First-principles data

Calculations on RhCo2Ni2 (space group Immm) with PBEsol yield a mean atomic volume of 11.1 Å³ per atom. With PBEsol, we obtain for Cs$_2$HgTeS (space group Pmc2$_1$, No. 26) a mean atomic volume of 41.2 Å³ per atom. Calculations on CSi3 (space group P3m1) with PBEsol yield a mean atomic volume of 14.5 Å³ per atom. With vdW-DF, we obtain for CoWP (space group Pnma, No. 62) a mean atomic volume of 12.8 Å³ per atom. Calculations on BaMn$_2$Sb$_2$ (space group I4/mmm, No. 139) with SevenNet-l3i5 (machine-learned potential) (remark: not the ground state) yield a mean atomic volume of 26.9 Å³ per atom. With PBEsol, we obtain for PtCoO2 (space group R-3m) a mean atomic volume of 10.1 Å³ per atom. Calculations on SrPtZnGa (space group R3m, No. 160) with PET-OMat-S (machine-learned potential) yield a mean atomic volume of 23.2 Å³ per atom. With SevenNet-0+D3(BJ) (machine-learned potential), we obtain for SrHfTaNbO$_8$ (space group Cm, No. 8) a mean atomic volume of 14.1 Å³ per atom. Experiment gives HfRu (Pm-3m) a volume of 16.77 Å³/atom (diffraction). Calculations on HfRu (space group R$\bar{3}$m, No. 166) with PBE yield a mean atomic volume of 17.1 Å³ per atom. With r2SCAN+D3(BJ), we obtain for Hf$_2$TiS$_3$Se$_3$ (space group Cm, No. 8) a mean atomic volume of 22.7 Å³ per atom. With PET-OMat-S (machine-learned potential), we obtain for Sc$_4$AlGaN$_6$ (space group Cmmm, No. 65) a mean atomic volume of 10.9 Å³ per atom. Calculations on AlZn (space group Pmma) with SevenNet-0 (machine-learned potential) yield a mean atomic volume of 16.0 Å³ per atom. Calculations on Hf$_6$C$_5$ (space group C2/m, No. 12) with PET-OMAD-S (machine-learned potential) yield a mean atomic volume of 13.4 Å³ per atom. With MACE-MPA-0+D3(BJ) (machine-learned potential), we obtain for GaAlN$_2$ (space group P3m1, No. 156) a mean atomic volume of 10.9 Å³ per atom. With r2SCAN+rVV10, we obtain for WMoSe$_4$ (space group Pmma, No. 51) a mean atomic volume of 20.7 Å³ per atom. When GaTe (C2/m) is measured, the volume is 29.94 Å³/atom (diffraction). Calculations on monoclinic GaTe (space group C2/m, No. 12) with PET-MAD-S 1.6+D3(BJ) (machine-learned potential) yield a mean atomic volume of 30.3 Å³ per atom.